Calculated properties

TiSi$_2$O$_6$ (C222)
functional: GGA-PBE
volume: 16.1 Å³/atom

GaAl3N4 (P-43m), -1.6% biaxial strain in the (001) plane
functional: PET-OMat-S (machine-learned potential)
volume: 10.7 Å³/atom

SiO2 (Cmcm), -0.5% biaxial strain in the (100) plane
functional: r²SCAN
volume: 18.7 Å³/atom
measured: unstrained SiO2 (P3221): volume = 12.56 Å³/atom (diffraction)

Sc$_2$Ge$_2$S$_5$ (P$\bar{3}$m1)
functional: rev-vdW-DF2
volume: 20.7 Å³/atom

In$_4$PAsSb$_2$ (R3m)
functional: PET-OMat-S (machine-learned potential)
volume: 32.2 Å³/atom

ceria (CeO2) (Fm-3m)
functional: GGA-PBE
volume: 13.6 Å³/atom
measured: volume = 13.19 Å³/atom (295 K, diffraction)

ordered NbW$_{0.5}$Mo$_{0.5}$ (Pmm2), 16 GPa
functional: PET-MAD-S 1.6 (machine-learned potential)
volume: 15.5 Å³/atom

LuYSi$_2$O$_7$ (C2)
functional: GGA-PBE
volume: 13.1 Å³/atom